crystal & space group & case & expt. & theory & remark & result \\
\hline
Ga$_{4}$B$_{2}$PSb$_{5}$ & P3m1, No. 156 & - & - & HSE06 & - & mean electron effective mass 0.16 electron masses \\
Ag$_{2}$CdSnBr$_{6}$ & R3, No. 146 & - & - & PBEsol & without LO-TO splitting & highest zone-center phonon frequency 152 cm⁻¹ \\
MgZnSe$_{2}$ & Pmn2$_{1}$, No. 31 & - & - & RS-DDH & - & theoretical smallest direct gap 3.246 eV \\
Hf4AgCu & P4/mmm & - & - & HSE06 & - & elastic constant C33 157.4 GPa; elastic constant C44 71.50 GPa; Poisson's ratio (Hill average) 0.284; longitudinal speed of sound in a polycrystal 3.964 km/s; transverse speed of sound in a polycrystal 2.178 km/s; elastic Debye temperature 266.7 K \\
BeSe & P4/nmm, No. 129 & +1% strain along [100], no Poisson relaxation & - & GFN1-xTB (tight binding) & - & lowest optical phonon at the zone centre (negative if imaginary) 102.9 cm⁻¹ \\
CaLaMg$_{4}$ & Immm, No. 71 & - & - & vdW-DF-C09 & - & volume 28.0 Å³ per atom \\
Ga3PAsSb & P3m1 & on the lattice of In3PAsSb & - & HSE06 & - & theoretical band gap 0.00 eV \\
Sn$_{4}$P$_{5}$N$_{3}$ & R3, No. 146 & - & - & r2SCAN & - & density of states within about 0.4 eV of the Fermi level 0.186 states/eV per atom; energy of mixing from SnN2 and SnP2 in the Pa-3 structure 84.00 meV/atom \\
TiCo$_{2}$Ga & I4/mmm, No. 139 & - & TiCo2Ga (Fm-3m): volume = 12.50 Å³/atom (diffraction) & r2SCAN & - & volume 12.1 Å³ per atom \\
Sn2GeS5Se & P3m1 & on the lattice of Sn2PtS5Se & - & r2SCAN & - & theoretical smallest direct gap 1.010 eV \\
Zn$_{2}$Si$_{2}$P$_{2}$SbAs & P1, No. 1 & - & - & MACE-MPA-0 (machine-learned potential) & - & shear modulus (Hill average) 31.91 GPa; Young's modulus (Hill average) 83.55 GPa; highest zone-centre vibration of the computed cell 419.5 cm⁻¹; energy of mixing from ZnSiPAs and ZnSiPSb in the Cc structure 10.46 meV/atom; Poisson's ratio (Hill average) 0.309; longitudinal speed of sound in a polycrystal 5.256 km/s \\
Zr3Mn3Co3Si2Ge & Imm2 & - & - & LDA & doubtful: it includes the strain energy of another functional's geometry & formation energy -0.39 eV per atom \\
MoCl$_{3}$ & R-3c, No. 167 & - & MoCl3 (monoclinic): formation enthalpy = -393 kJ/mol (298 K) & RPA@r2SCAN & not the ground state & formation energy -0.93 eV per atom \\
Sr$_{2}$TeCl$_{2}$ & P-3m1, No. 164 & - & - & PBEsol & - & theoretical smallest direct gap 3.255 eV \\
Cu$_{3}$AuSb$_{8}$ & C2/m, No. 12 & - & - & SevenNet-0 (machine-learned potential) & doubtful: it relaxed to a cell whose proportions differ from the given one's by over 8% & shear modulus (Hill average) 11.71 GPa; Young's modulus (Hill average) 33.10 GPa; highest zone-centre vibration of the computed cell 179.9 cm⁻¹; Poisson's ratio (Hill average) 0.413; longitudinal speed of sound in a polycrystal 3.170 km/s; transverse speed of sound in a polycrystal 1.220 km/s \\
Fe$_{3}$Si & I4/mmm, No. 139 & - & Fe3Si (DO3, Fm-3m): ordered moment = 2.2 μB (for Fe, Fe [B] site, 8 Fe neighbours) & HSE12s & doubtful: it relaxed to a cell whose proportions differ from the given one's by over 8% & density of states within about 0.4 eV of the Fermi level 0.297 states/eV per atom; spin polarisation near the Fermi level -36.52 %; largest spin moment on one atom 3.170 μB \\